Computed values

We ran DFT (LDA) on the (100) surface of Fe2AlB2 [Cmmm] (4.3 Å film) and found that its calculated bandgap is 0.00 eV. In experiments on bulk Fe2AlB2 (Cmmm), the band gap is 0 eV (metallic, no gap).